{"compound": "Fe5O12Y3", "space_group": "#230", "method": "r2SCAN+rVV10", "longitudinal sound velocity [km/s]": 7.18, "vT [km/s]": 3.80, "Debye temperature [K]": 557, "lab value": "longitudinal speed of sound 7.193 km/s (garnet, 293 K, Hill average of single-crystal elastic constants, ultrasonic pulse), transverse speed of sound 3.87 km/s (garnet, single crystal), Debye temperature 560 K (from elastic constants)"}
{"compound": "ZrO2", "space_group": "P42/nmc", "method": "DFT-HSE06", "length of lattice vector a [Å]": 3.589, "lattice constant c [Å]": 5.203, "lab value": "a = 5.11 Å (tetragonal, face-centred fluorite-type cell)"}
{"compound": "Cs2Sb", "space_group": "#62", "method": "revPBE+D3", "atomic volume [Å³ per atom]": 48, "lab value": "volume 46.27 Å³/atom (diffraction)"}
{"compound": "Cr5Si3", "space_group": "#140", "method": "r2SCAN+rVV10", "ΔEf [eV atom⁻¹]": -0.2, "lab value": "formation enthalpy -64 kcal/mol (298 K)"}
{"compound": "hcp Y", "method": "RPBE", "elastic constant C33 [GPa]": 76.6, "elastic constant C44 [GPa]": 24.3, "elastic constant C66 [GPa]": 24.9, "lab value": "C33 76.9 GPa (295 K, measured values compiled by Hearmon), C44 24 GPa, C66 24.7 GPa"}
{"compound": "CsLu7S11", "space_group": "#64", "method": "optB88-vdW", "atomic volume [Å³ per atom]": 25, "lab value": "volume 25.13 Å³/atom (293 K, diffraction)"}
{"compound": "BiIO4", "space_group": "#29", "method": "vdW-DF-cx", "ΔEf [eV atom⁻¹]": -0.9}
{"compound": "CuMnO2", "space_group": "C2/m", "method": "optB88-vdW", "elastic constant C33 [GPa]": 364, "elastic constant C44 [GPa]": 29.2, "elastic constant C66 [GPa]": 39.5}